DFT results

When ordered ZnS₀.₅Se₀.₅ (P3m1, No. 156) is calculated with DFT (PBE), the calculated widest gap near the Fermi level is 1.332 eV and the calculated gap between filled and empty levels is 1.332 eV.
We ran HSE06 hybrid DFT on CrSiTe₃ (R3̄, No. 148) and found that its calculated widest gap near the Fermi level is 0.704 eV, its calculated gap between filled and empty levels is 0.704 eV and its largest spin moment on one atom is 3.270 μB. In experiments on CrSiTe3 (R-3), the band gap is 0.4 eV (layered rhombohedral R-3, single crystal, 300 K, UV-visible absorption) and the ordered moment is 2.8 μB (rhombohedral van der Waals layered, single crystal, for Cr, 2 K, isothermal magnetization).
We ran TPSS on a neutral N vacancy (site 1 of 8) in Al2InGa9N12 (Cm) (24-atom cell) and found that its calculated widest gap near the Fermi level is 2.313 eV and its calculated gap between filled and empty levels is 0.000 eV.
We ran GFN1-xTB (tight binding) on As_Si (next to 4 Si) in ordered Si₀.₇₅Ge₀.₂₅ (P4̄m2, No. 115) (1 in 24) and found that its calculated widest gap near the Fermi level is 0.267 eV and its calculated gap between filled and empty levels is 0.000 eV.
When a free-standing 2D crystal of WS₂ is calculated with RPBE, the calculated widest gap near the Fermi level is 1.831 eV and the calculated gap between filled and empty levels is 1.831 eV.
When M'-YTaO4 (P2/c) is calculated with HSE06@PBE, the calculated widest gap near the Fermi level is 5.958 eV and the calculated gap between filled and empty levels is 5.958 eV. As measured, YTaO4 (P2/c) has an optical gap of 5.1 eV (at an unstated temperature, from absorption and luminescence, on a powder).
We ran PBE0 on V_B⁰ in calcite-type InBO₃ (40-atom cell) (remark: doubtful) and found that its calculated widest gap near the Fermi level is 2.457 eV. As measured, undoped InBO3 (R-3c) has a band gap of 5.4 eV (powder).
We ran vdW-DF2 on beta-GaS (under +1% of biaxial strain in the (0001) plane) and found that its calculated widest gap near the Fermi level is 1.257 eV and its calculated gap between filled and empty levels is 1.257 eV. Experiment gives unstrained GaS (P63/mmc) a band gap of 2.5 eV.
We ran HSEsol on ordered AlP₀.₅As₀.₅ (P3m1, No. 156) and found that its calculated widest gap near the Fermi level is 2.475 eV and its calculated gap between filled and empty levels is 2.475 eV.
When Ga_Si in alpha-quartz SiO₂ (P3₁21, No. 152) (1 in 9) is calculated with r2SCAN meta-GGA, the calculated widest gap near the Fermi level is 5.886 eV and the calculated gap between filled and empty levels is 0.000 eV. As measured, undoped SiO2 (α-quartz, P3121) has a band gap of 8.9 eV.
When V_N⁰ (site 4 of 4) in Sc₂InN₃ (P3̄m1, No. 164) (36-atom cell) is calculated with DFT (PBE), the calculated widest gap near the Fermi level is 0.277 eV and the calculated gap between filled and empty levels is 0.000 eV.
We ran PBE0@PBE on monoclinic LiYO₂ (P2₁/c, No. 14) and found that its calculated widest gap near the Fermi level is 6.490 eV and its calculated gap between filled and empty levels is 6.490 eV.
We ran HSE06@PBE on As_Al⁰ (next to 4 As) in Al₃PAs₂ (I4̄m2, No. 119) (30-atom cell) and found that its calculated widest gap near the Fermi level is 1.187 eV and its calculated gap between filled and empty levels is 0.730 eV.
When Bi_Ge (site 2 of 2) in 4H-GeC (under -2% of biaxial strain in the (0001) plane, 1 in 16) is calculated with GFN1-xTB (tight binding), the calculated widest gap near the Fermi level is 1.144 eV and the calculated gap between filled and empty levels is 0.000 eV.
When Si_Ge⁰ in ordered Si₀.₆₂₅Ge₀.₃₇₅ (P4̄3m, No. 215) (32-atom cell) is calculated with DFT (PBEsol), the calculated widest gap near the Fermi level is 0.355 eV and the calculated gap between filled and empty levels is 0.355 eV.
When MgZnO2 (P3m1) is calculated with DFT-LDA, the calculated widest gap near the Fermi level is 1.621 eV and the calculated gap between filled and empty levels is 1.621 eV. As measured, MgZnO2 (alloy, P63mc) has a band gap of 4.5 eV (film).
When V_S⁰ in erniggliite (Tl₂As₂SnS₆) (33-atom cell) is calculated with DFT (PBE), the calculated widest gap near the Fermi level is 0.490 eV and the calculated gap between filled and empty levels is 0.490 eV. When undoped Tl2As2SnS6 (P-3) is measured, the band gap is 1.68 eV (powder, diffuse reflectance).
We ran DFT (PBEsol) on a free-standing 2D crystal of CdBr₂ and found that its calculated widest gap near the Fermi level is 3.403 eV and its calculated gap between filled and empty levels is 3.403 eV.
We ran DFT (PBEsol) on Sb_Ge in beta-Ge₃N₄ (P6₃/m, No. 176) (1 in 12) and found that its calculated widest gap near the Fermi level is 1.434 eV and its calculated gap between filled and empty levels is 0.000 eV.
We ran HSE06@PBE on a neutral Zr-on-Hf antisite (site 1 of 2) in Hf3ZrO8 (I-42m) (24-atom cell) and found that its calculated widest gap near the Fermi level is 6.330 eV and its calculated gap between filled and empty levels is 6.330 eV.
When a neutral O interstitial in BN (Fmm2) (24-atom cell) is calculated with DFT (PBE), the calculated widest gap near the Fermi level is 3.006 eV and the calculated gap between filled and empty levels is 3.006 eV. In experiments on undoped BN (hexagonal (α-BN), P63/mmc), the band gap is 6.0 eV (approximate).
When Y2TaNbO8 (C2) is calculated with DFT (PBE), the calculated widest gap near the Fermi level is 3.659 eV and the calculated gap between filled and empty levels is 3.659 eV.
When Nᵢ⁰ in Hf₂N₂S (Immm, No. 71) (25-atom cell) is calculated with PBE0@PBE (remark: doubtful), the calculated widest gap near the Fermi level is 1.990 eV.
When ordered CdSe₀.₂₅Te₀.₇₅ (Pmm2, No. 25) is calculated with r2SCAN meta-GGA, the calculated widest gap near the Fermi level is 0.975 eV and the calculated gap between filled and empty levels is 0.975 eV.